Within r²SCAN, monoclinic Sr3Au4Cu2 intermetallic [C2/m, #12] is found to have an a-axis lattice constant of 11.36 angstrom, a lattice parameter b of 4.535 angstrom and a cell length c of 8.897 angstrom. a monoclinic strontium nitride SrN(010) slab [C2/m, #12] (9.3 Å film) was studied in r2SCAN+rVV10, where its γ_surf equals 1.0 J/m^2. The (100) surface of ThCr2Si2-type TbFe2Ge2 [I4/mmm] (5.9 Å film) was studied in GGA-PBEsol, where its N(E) within ~0.2 eV of EF equals 2.052 states/eV per atom, its spin polarisation near the Fermi level equals -67.35 % and its largest atomic spin magnetic moment equals 5.849 μB. Within BEEF-vdW, the (001) surface of GdVO4 [I41/a] (8.5 Å film) is found to have an ionization potential of 7.5 eV. Within r²SCAN, Mg2Zn5FeSe4Te4 [P3m1] (far pair) is found to have a total magnetization of the cell of 8 μB and a largest atomic spin magnetic moment of 3.466 μB. A neutral vacant Mg site (Vac_Mg) in rhombohedral magnesium indium hafnium oxide MgIn2HfO6 [R3, #146] (40-atom cell) was studied in HLE16, where its total magnetization of the cell equals 2 μB and its largest atomic spin magnetic moment equals 0.402 μB. Within r²SCAN, the (10-10) surface of Sc3Au2CuZn3 [P-62m] (18.2 Å film) is found to have a theoretical VBM–CBM gap of 0.0 eV. Within SOGGA, a rhombohedral YZnAsO(11-20) slab [R-3m, #166] (9.8 Å film) is found to have a theoretical VBM–CBM gap of 1.0 eV. When bulk YZnAsO (P4/nmm) is measured, the band gap is 1.9 eV (optical). a tetragonal beryllium silver tin sulfide BeAg2SnS4(100) slab [I-42m, #121] (13.1 Å film) was studied in HSE, where its ionization potential equals 5.8 eV. Within rVV10, monoclinic HfPtSe2Te2 [Cm, #8] is found to have a N(E) within ~0.2 eV of EF of 0.247 states/eV per atom. Within LDA, Te substituting for S (Te_S) (site 1 of 3) in trigonal Cd5Zn3S3Se5 [P3m1, #156] (1 in 9) (remark: doubtful: it includes the strain energy of another functional's geometry) is found to have an energy of substitution of 0.5 eV. a tetragonal hafnium molybdenum nitride HfMoN(110) slab [P4/nmm, #129] (9.0 Å film) was studied in HSE, where its electron work function equals 3.6 eV.